At the r2SCAN0 level, Hf₂TiO₆ in Immm (at 2 GPa) shows a calculated smallest direct gap of 4.333 eV.
According to DFT (r2SCAN), Sr₂HfTiO₆ in P4/mmm (remark: doubtful: it includes the strain energy of another functional's geometry) has a formation energy of -3.6 eV/atom.
At the PBE+D3(BJ) level, LiHgB₂C₂ in P3̄m1 (at 2 GPa) shows a volume of 10 Å³/atom.
According to DFT (r2SCAN), Co in Fm-3m has a volume of 11 Å³/atom. Measurements on it find a volume of 11.17 Å³/atom (diffraction).
At the HSE06@PBE level, H₄SnN₂F₂ in C2/m (+0.75% shear strain between [001] and [010]) shows a calculated smallest direct gap of 4.676 eV.
At the rigid-ion Morse (force field) level, B4 zinc monoxide (+3% uniaxial strain along [0001], other dimensions held) shows an energy relative to the unstrained cell of 5.908 meV/atom and a uniaxial stress, positive in tension of 5.458 GPa.
According to hybrid DFT (HSE06), SiGe in P3m1 has a calculated band gap of 1.0 eV. When Si0.5Ge0.5 (alloy, amorphous) is measured, the optical gap is 1.43 eV (film, hydrogenated a-Si,Ge:H, about 50 at.% Ge, magnetron sputtered, Tauc plot).
According to PBE+D3(BJ), MoVSSe₃ in P3m1 (-2% biaxial strain in the (0001) plane) has a strain normal to the (0001) plane of 1.067 %.
At the r2SCAN+D3(BJ)-ATM level, GaAl3PSb2As in Pm shows a volume of 25 Å³/atom.
According to vdW-DF2, VNiSi in F-43m has a magnetic moment of 0.3 μB/atom.
According to DFT (r2SCAN), Sb (elemental antimony) in Pm3̄m has a density of 6.827 g/cm³, a mean distance to the nearest neighbour of 3.094 Å, a lattice constant a of 3.094 Å and a mean distance from the Sb site to its 6 nearest neighbours of 3.094 Å. Experimentally, Sb (Pm-3m) has a = 3.16 Å (diffraction). Experimentally, Sb (trigonal, R-3m) has a density of 6.62 g/cm³ (293 K).
According to GLLB-SC, alpha-quartz silicon(IV) oxide has an electron effective mass of 0.54 m_e. Experiment gives SiO2 (amorphous) an electron mass of 0.5 m_e (film, tunnelling effective mass, thermally grown thin oxide, Fowler-Nordheim tunnelling).
At the PET-OMAD-S (machine-learned potential) level, a sheet of GaTe shows a formation energy of -0.3 eV/atom.
At the PET-OMat-S (machine-learned potential) level, VNbSi₂ in R3̄m shows a shear modulus (Hill average) of 48.67 GPa, a Young's modulus (Hill average) of 131.9 GPa, an elastic constant C11 of 226.1 GPa, an elastic constant C12 of 114.4 GPa, an elastic constant C13 of 127.6 GPa and an elastic constant C33 of 183.2 GPa.
At the DFT-PBEsol level, an ultrathin sheet of NbWS₂Te₂ (-1% biaxial strain in its plane) (remark: doubtful) shows a work function of 4.8 eV.
According to EAM (force field), face-centered cubic aluminium has a volume of 17 Å³/atom. In experiments on it, the volume is 16.41 Å³/atom (diffraction).